DFT results

SiCl3 (space group R-3)
functional: HSE06+D3
V/N: 31.5 A^3/atom

ZnCaSSe (space group P63mc)
functional: HSE06
V/N: 27.2 A^3/atom

Ga5Ru2Sr (space group Immm), constrained to the SrCo2Ga5 lattice
functional: PBEsol
mean NN distance: 2.488 Å
⟨d⟩ from the Ru site to its 7 NNs: 2.482 Å

MnGeTe3 (space group R-3), spins ferromagnetic
functional: rev-vdW-DF2
electronic density of states near the Fermi level (within about 0.4 eV): 0.593 states/eV per atom
DOS spin polarization near EF: 3.41 %
maximum atom-resolved spin moment: 3.358 Bohr magnetons

post-perovskite Mn2O3
functional: r2SCAN
maximum atom-resolved spin moment: 4.406 Bohr magnetons
measured: Mn2O3 (Pbca): ordered moment 4.2 μB (for Mn, 2 K, neutron powder diffraction)

C26H12S8 (space group P-1)
functional: rVV10
remark: doubtful
electron effective mass m*: 3.06 m0

C6Cl4O2 (space group P21/c), at 1.5 gigapascals
functional: rVV10
remark: doubtful
electron effective mass m*: 2.88 m0

SO2Cl2 (space group Fdd2), at 1 gigapascals
functional: MACE-MPA-0+D3(BJ) (machine-learned potential)
remark: doubtful: it relaxed to a cell whose proportions differ from the given one's by over 8%
V/N: 20.7 A^3/atom

La2Sb (space group I4/mmm)
functional: r2SCAN
a-axis length: 4.654 Å
lattice parameter c: 18.30 Å
theoretical density: 6.696 g/cm^3
mean NN distance: 3.327 Å
measured: a = 4.626, c = 18.06 Å (powder, 298 K, X-ray diffraction), density 6.87 g/cm³ (298 K, X-ray density)

Be5Hg2S7 (space group I-4m2)
functional: r2SCAN
electron effective mass m*: 0.39 m0

ReFe4Co4Ni (space group P4mm)
functional: PBEsol
maximum atom-resolved spin moment: 2.673 Bohr magnetons

CsTaCl3 (space group P63/mmc)
functional: MACE-MPA-0 (machine-learned potential)
bulk modulus: 18 GPa